Simulation summary

1. Ca₄Ir₂Pt₂C₃N (Fmmm): r2SCAN meta-GGA formation energy from the elements -0.5 eV per atom
2. SrMn2Bi2 (P-3m1), on the lattice of CaMn2Bi2: WC average DOS within approximately ±0.2 eV of the Fermi level 0.943 states/eV per atom, spin polarisation near the Fermi level -53.23 %, largest atomic spin magnetic moment 4.221 μ_B
3. TaN (P-62m): r2SCAN meta-GGA volume per atom 11 Å³/atom [expt.: volume = 11.34 Å³/atom (diffraction)]
4. rhombohedral BiFeO3 (R3c), -1% biaxial strain in the (0001) plane: DFT (PBEsol) volume per atom 12 Å³/atom [expt.: unstrained BiFeO3 (R3c): volume = 12.48 Å³/atom (diffraction)]
5. La4Ti3O12 (R-3), -1.2% biaxial strain in the (11-20) plane: r²SCAN+rVV10+SOC volume per atom 12 Å³/atom [expt.: unstrained La4Ti3O12 (R-3): volume = 12.33 Å³/atom (diffraction)]
6. CsAgI2 (P4/nmm): HSE06 hybrid DFT softest optical mode frequency at q = 0 (negative if unstable) 18.26 cm-1
7. TiRh (Cmcm): r2SCAN meta-GGA calculated density 8.510 g cm⁻³, mean NN distance 2.635 Å, length of lattice vector a 6.798 Å, lattice parameter b 8.197 Å, cell length c 4.224 Å, mean first-shell distance ⟨R⟩ for the Ti site 2.744 Å [expt.: TiRh (phase not stated): density = 8.31 g/cm³]
8. Ba₂TiPdO₆ (Fm3̄m): r2SCAN meta-GGA bulk modulus K 170 GPa
9. RbPN₂ (I4/mcm): DFT-LDA volume per atom 18 Å³/atom
10. Mg₂KGaS₄ (I4̄2m): r2SCAN meta-GGA static εr 8
11. Mo₃Mn₃Ir₃SiGe₂ (Imm2): r²SCAN+rVV10 (remark: doubtful) net magnetization 0.5 Bohr magnetons per atom
12. Ag₄Sc (I4/m): r2SCAN meta-GGA theoretical band gap 0.0 eV
13. La2Sn2S3OCl2 (Pm): r2SCAN meta-GGA softest optical mode frequency at q = 0 (negative if unstable) 32.55 cm-1, one-third of the trace of the high-frequency dielectric tensor 4.741, directionally averaged long-wavelength refractive index 2.177
14. Rb₂Na₂SeTe (P4mm): DFT-LDA formation energy from the elements -1.2 eV per atom
15. SrMgPdGe₂ (F222): HSE06 hybrid DFT average DOS within approximately ±0.4 eV of the Fermi level 0.310 states/eV per atom
16. Co₂Zn₂Si (P3̄m1): r2SCAN meta-GGA room-temperature resistivity 17 uOhm cm